Calculated properties

crystal; symmetry; case; observed; method; remark; result
rhombohedral Pb2HfZrO6; #146; -; -; GGA-PBEsol; -; bulk modulus 40 GPa
cubic Ca3MgO; #221; -; -; r²SCAN; -; E_f -1.2 eV per atom
rhombohedral SbRhF6; #148; -; -; SevenNet-0 (machine-learned potential); -; "elastic modulus C44 38.70 GPa; Poisson's ratio (Voigt–Reuss–Hill average) 0.105; longitudinal wave velocity of the polycrystalline aggregate 3.332 km/s; polycrystalline transverse sound velocity 2.214 km/s; Debye characteristic temperature from elastic data 293.1 K"
orthorhombic La4Au3Ge; #25; -; -; GGA-PBEsol; -; V/N 27 Å³ per atom
AgIn2Ga; Cm; on the lattice of AgIn2Sn; -; BEEF-vdW; -; calculated electronic band gap 0.0 eV
monoclinic Au2N2C2SO; #6; -; -; rVV10; -; "VRH shear modulus G 5.09 GPa; VRH Young's modulus 13.88 GPa; Poisson's ratio (Voigt–Reuss–Hill average) 0.364"
rhombohedral Ti3S3Se2Te; #146; at 2 GPa; -; r²SCAN; -; density of electronic states g(E) within roughly 0.2 eV on either side of the Fermi level 0.260 states/eV per atom
trigonal magnesium hexafluorostannate; #149; -; -; PET-MAD-S 1.6 (machine-learned potential); -; bulk modulus 54 GPa
Hf3SnC; Pm-3m; -; -; MS0; -; E_f -0.5 eV per atom
monoclinic NaTlIn2Cl4; #10; -; -; vdW-DF2; -; E_f -1.6 eV per atom
tetragonal LaB2C2; #140; -; LaB2C2 (P4/mbm): volume = 11.55 Å³/atom (diffraction); r²SCAN; -; V/N 12 Å³ per atom
rhombohedral ZnMn2SnO6; #146; -; -; PET-OMat-S (machine-learned potential); without LO-TO splitting; highest phonon wavenumber at q = 0 (without LO–TO splitting) 574 cm⁻¹
Pd8Ga; I4/mmm; -; -; PET-MAD-S 1.6 (machine-learned potential); -; E_f -0.2 eV per atom
L12 TiPd3; -; -0.75% biaxial strain in the (111) plane; -; MEAM (force field); -; lowest Γ-point phonon frequency excluding acoustic modes (imaginary reported as negative) 134.4 cm⁻¹
Sr2CaPt3Si6; C2/m; -; -; HSE; -; calculated electronic band gap 0.0 eV
orthorhombic magnesium orthogermanate; #74; at 8 GPa; Mg2GeO4 (Fd-3m) at ambient pressure: highest zone-centre phonon = 777 cm⁻¹ (powder, Raman); GGA-PBEsol; without LO-TO splitting; highest phonon wavenumber at q = 0 (without LO–TO splitting) 813 cm⁻¹
rhombohedral PbReF6; #148; -; -; HSE; -; lowest Γ-point phonon frequency excluding acoustic modes (imaginary reported as negative) 44.56 cm⁻¹
triclinic ordered Mo0.5W0.5O3; #2; -; -; HSE; -; bulk modulus 46 GPa
trigonal SrCa2As2; #164; -; -; r²SCAN; -; "unit-cell edge length a 4.811 Å; c lattice constant 7.635 Å; ρ_calc 3.447 g cm⁻³; average nearest-neighbour interatomic distance 2.990 Å; shortest Ca–neighbor distance in the first coordination shell 2.902 Å; distance from calcium to the furthest atom in its first coordination sphere 3.074 Å"
Pb4C3Ge; I-42m; -; -; HSE; doubtful: it includes the strain energy of another functional's geometry; E_f 1.3 eV per atom
trigonal Y3PdZn2; #164; -; -; r²SCAN; -; "phonon resistivity ρph perpendicular to c at room temperature 33.71 μΩ cm; 300 K lattice-scattering resistivity along c 38.10 μΩ cm; electron-phonon coupling constant λ 0.426; conduction-electron mean free path at room temperature 5.133 nm"
rhombohedral In3Ga2AsSb4; #160; -; -; GGA-PBEsol; -; lowest Γ-point phonon frequency excluding acoustic modes (imaginary reported as negative) 26.99 cm⁻¹
hexagonal ordered Si0.5Ge0.5; #186; +1% biaxial strain in the (10-10) plane, other dimensions held; Si0.5Ge0.5 (diamond-type random alloy, Fd-3m): highest zone-centre phonon = 490 cm⁻¹ (film, 300 K, Raman scattering); GFN1-xTB (tight binding); without LO-TO splitting; highest phonon wavenumber at q = 0 (without LO–TO splitting) 323 cm⁻¹
orthorhombic MgZrTiO5; #36; -; -; HSE; -; calculated electronic band gap 5.0 eV